| Crystal | Space group | System | lab value | Method | Remark | Result |
|---|---|---|---|---|---|---|
| monoclinic Al₃SbP₂ | Cc, No. 9 | - | - | HSE06 | - | calculated band gap 1.79 eV |
| orthorhombic Ta₂WO₈ | Pma2, No. 28 | - | - | r2SCAN | - | D_calc 7.76 g/cc; formation energy with respect to competing phases 0 meV per atom; cohesive energy per atom 7.05 eV/atom |
| tetragonal Sc₂CoGa | P4/mmm, No. 123 | (110) facet | - | r2SCAN | - | work function Φ 3.91 eV |
| Zr3SiB4 | P-6m2 | - | - | r2SCAN | - | magnetic moment per atom 0.00 μB per atom |
| trigonal Mn(SO₄)(SeO₃) | P3̄, No. 147 | (0001) facet | - | r2SCAN+rVV10 | - | E_vac − E_VBM (semilocal DFT) 9.73 eV; χ (semilocal DFT) 8.02 eV |
| orthorhombic Mo₃NiB₃ | Cmcm, No. 63 | - | - | r2SCAN | - | D_calc 8.78 g/cc; formation energy with respect to competing phases -3 meV per atom; cohesive energy per atom 6.24 eV/atom; total DOS at the Fermi energy 0.35 per eV per atom |
| hexagonal SrBeGeO₄ | P6₃, No. 173 | (0001) facet | - | r2SCAN | perhaps lowered by a distortion | surface formation energy 1.28 J/m² |
| rhombohedral Ba₃Bi₂Al₂O₃ | R32, No. 155 | - | - | r2SCAN | - | D_calc 5.58 g/cc; formation energy with respect to competing phases 66 meV per atom; cohesive energy per atom 4.82 eV/atom |
| Ho3Th2Pa3O16 | Im-3m | - | - | HSE06 | - | V/N 13.2 Å3/atom |
| tetragonal Na₂Mg₂OS₂ | I4/mmm, No. 139 | - | - | r2SCAN+rVV10 | - | D_calc 2.53 g/cc; cohesive energy per atom 3.99 eV/atom |
| orthorhombic KCuPtS₃ | Cmcm, No. 63 | - | - | HSE06 | - | magnetic moment per atom 0.00 μB per atom |
| orthorhombic Sc₇Pd₃₉BeSn₈Si | Imm2, No. 44 | (010) facet | - | PBEsol | - | surface formation energy 1.49 J/m² |
| cubic Mg₂Sn₃Se₅S₃ | P2₁3, No. 198 | - | - | r2SCAN+rVV10 | - | incompressibility 52 GPa |
| cubic CoRh₂Zn | Fm3̄m, No. 225 | (110) facet, slab: large | - | r2SCAN | - | r²SCAN ΔE_ads(O) 0.43 eV |
| TiTa6Fe6 | R-3m | (11-20) surface | - | r2SCAN | - | surface formation energy 2.83 J/m² |
| tetragonal LaPt₂B₂C (lanthanum platinum borocarbide) | I4/mmm, No. 139 | - | - | r2SCAN | - | enthalpy of formation -0.72 eV/atom |
| cubic LuIn₃O₆ | Ia3̄, No. 206 | - | - | HSE06 | - | calculated band gap 3.19 eV |
| tetragonal Cu₄Si₅O₁₂ | I4̄, No. 82 | - | - | r2SCAN | - | D_calc 1.99 g/cc; formation energy with respect to competing phases 129 meV per atom; cohesive energy per atom 5.65 eV/atom |
| monoclinic CaSi₇N₁₀ | Pc, No. 7 | - | - | an optimally tuned hybrid | - | calculated band gap 5.98 eV |
| hexagonal Hf₇N | P6₃/mmc, No. 194 | (112̄0) facet | - | PBEsol | - | work function Φ 3.27 eV |
| orthorhombic K₂Pt₈Ge | Amm2, No. 38 | - | - | PBEsol | - | V/N 18.6 Å3/atom |
| orthorhombic HgO (mercury(II) oxide) | Pnma, No. 62 | - | band gap = 2.2 eV (at an unstated temperature) | HSE06 | - | calculated band gap 2.86 eV |
| hexagonal TaWSi | P6̄2m, No. 189 | (112̄1) facet | - | r2SCAN | - | adsorption energy of intact CH₄ (r²SCAN) -0.42 eV |
| triclinic TeSe₃O | P1, No. 1 | substitutional Sb impurity at the Te site | - | the study of a defect (r2SCAN+rVV10, against HSE06's band edges, with one trapped carrier's self-interaction removed) | - | dopant formation energy at mid-gap 0.06 eV |